Simulation summary

compound & space group & functional & remark & formation energy [eV per atom] & expt. \\
\hline
GdRh & Pm-3m & r2SCAN meta-GGA & - & -0.76 & formation enthalpy -140 kJ/mol (298 K, high temperature calorimetry) \\
ZrB$_{12}$ (zirconium dodecaboride) & #225 & PBE+D3 & - & -0.24 & - \\
Ga$_4$SnSe$_7$ & #7 & r2SCANh & - & -0.71 & - \\
Ag7AsS6 & P213 & revTPSS & - & 0.01 & formation enthalpy -201.9 kJ/mol (powder, 298 K, EMF with solid electrolyte) \\
LiYbW$_2$O$_8$ & #13 & PBE+D3 & - & -2.43 & - \\
Li$_2$In$_2$GeS$_6$ & #9 & r2SCAN+D3 & - & -0.94 & - \\
Na$_2$MnGe$_2$Se$_6$ & #140 & r2SCAN+D3 & D3 may have made this false & -0.76 & - \\
EuIr$_2$Si$_2$ & #139 & r2SCANh & - & -1.08 & - \\
Li$_2$ZrF$_6$ (dilithium hexafluorozirconate) & #162 & revPBE+D3 & - & -3.37 & - \\
T1-pentamolybdenum trisilicide & - & SCAN & - & -0.36 & formation enthalpy -305.6 kJ/mol, or -0.3959 eV/atom (298 K, direct synthesis calorimetry) \\
Sr$_2$AlNbO$_6$ (strontium aluminum niobate) & #225 & RPBE & - & -2.79 & - \\
tetragonal Ru₂CeSi₂ & No. 139 & rVV10 & - & -0.79 & - \\
Tl$_4$PbTe$_3$ & #140 & HSE06 hybrid DFT & - & -0.38 & - \\
AuI (aurous iodide) & #138 & GGA-PBE & - & -0.07 & formation enthalpy 0.2 kcal/mol (298 K) \\
chalcopyrite copper indium ditelluride & - & r2SCAN+D4 & - & -0.34 & formation enthalpy -107.1 kJ/mol \\
SrIn2As2 & P63/mmc & r2SCANh & - & -0.83 & - \\